Calculations on substitutional Cl on the O site (ClO) (next to 1 Nb and 1 Ti) in Ba2TiNbO6 [#123] (16.7% Cl substitution) with PBE yield a lattice constant a of 4.094 Å, a lattice constant c of 9.851 Å, a mean distance from the doped site to its 2 nearest neighbours of 2.922 Å and a change in volume per atom of 21.16 %. With PBEsol, we obtain for Zr substituting for Ti (next to 6 N) in Ti2CN [Pmmm] (8.33% Zr) a lattice constant a of 3.033 Å, a lattice constant b of 4.276 Å, a lattice constant c of 9.090 Å, a mean distance from the doped site to its 6 nearest neighbours of 2.188 Å and a change in volume per atom of 2.455 %. With PBEsol, we obtain for substitutional S on the N site (SN) (site 2 of 2) in B3C6PN2 [#1] (substituted fraction x = 1/8) a lattice constant a of 3.769 Å, a lattice constant b of 4.640 Å, a lattice constant c of 5.392 Å, a mean distance from the doped site to its 4 nearest neighbours of 1.818 Å and a change in volume per atom of 3.058 %. With PBE, we obtain for Zr2HfSiO8 [#65] a lattice constant a of 6.688 Å, a lattice constant b of 6.690 Å and a lattice constant c of 6.257 Å. Calculations on AgCuS [#62] with PBE yield a lattice constant a of 8.340 Å, a lattice constant b of 4.024 Å and a lattice constant c of 6.642 Å. With r2SCAN, we obtain for Hf substituting for La in KLaTi2O6 [P4/mmm] (1 in 4) a lattice constant a of 3.907 Å, a lattice constant c of 7.727 Å, a mean distance from the doped site to its 12 nearest neighbours of 2.573 Å and a change in volume per atom of -1.392 %. Calculations on substitutional Br on the S site (BrS) (site 1 of 2) in LiHS [#26] (substituted fraction x = 1/8) with r2SCAN yield a lattice constant a of 6.128 Å, a lattice constant b of 3.955 Å, a lattice constant c of 7.844 Å, a mean distance from the doped site to its nearest neighbour of 2.510 Å and a change in volume per atom of 1.663 %. Calculations on substitutional Sn on the Sb site (SnSb) in paraelectric SbSI [#62] (substituted fraction x = 1/8) with r2SCAN+D3(BJ) yield a lattice constant a of 8.659 Å, a lattice constant b of 4.059 Å, a lattice constant c of 10.31 Å, a mean distance from the doped site to its 3 nearest neighbours of 2.648 Å and a change in volume per atom of 0.272 %. Calculations on TaMoCo6 [#38] with PBE yield a lattice constant a of 4.117 Å, a lattice constant b of 5.133 Å, a lattice constant c of 8.890 Å, a density of 11.15 g/cm³, a mean distance to the nearest neighbour of 2.489 Å and a mean distance from Mo to its 12 nearest neighbours of 2.564 Å. With PBE, we obtain for InGaS3 [#8] a lattice constant a of 12.96 Å, a lattice constant b of 3.848 Å, a lattice constant c of 5.610 Å and a β of the conventional cell of 115.6 °. Calculations on Ge2N2O [#36] with PBE yield a lattice constant a of 9.459 Å, a lattice constant b of 5.849 Å, a lattice constant c of 5.193 Å, a density of 4.375 g/cm³, a mean distance to the nearest neighbour of 1.817 Å and a shortest distance between two atoms of 1.794 Å. When it is measured, a = 9.312, b = 5.755, c = 5.105 Å (diffraction, on the paper's own axes). Calculations on substitutional Ga on the Si site (GaSi) in Fe2Si [#139] (substituted fraction x = 1/9) with PBEsol yield a lattice constant a of 2.665 Å, a lattice constant c of 8.846 Å, a mean distance from the doped site to its 8 nearest neighbours of 2.407 Å and a change in volume per atom of 0.836 %. With PBE, we obtain for Cd3Ga2GeO8 [#8] a lattice constant a of 18.33 Å, a lattice constant b of 3.291 Å, a lattice constant c of 5.964 Å, a density of 6.315 g/cm³, a mean distance to the nearest neighbour of 2.002 Å and a β of the conventional cell of 98.04 °. With LDA, we obtain for substitutional Co on the Cu site (CoCu) (site 2 of 3) in PtCu [#156] (8.33% Co substitution) a lattice constant a of 2.678 Å, a lattice constant c of 12.68 Å, a mean distance from the doped site to its 12 nearest neighbours of 2.597 Å and a change in volume per atom of -0.193 %. Calculations on substitutional Mg on the Ag site (MgAg) in SrAgAs [#194] (substituted fraction x = 1/8) with r2SCAN yield a lattice constant a of 4.557 Å, a lattice constant c of 8.382 Å, a mean distance from the doped site to its 3 nearest neighbours of 2.581 Å and a change in volume per atom of 0.849 %. With PBEsol, we obtain for substitutional Mn on the Mo site (MnMo) in TiMo [#221] (substituted fraction x = 1/16) a lattice constant a of 3.117 Å, a mean distance from the doped site to its 8 nearest neighbours of 2.652 Å and a change in volume per atom of -0.819 %.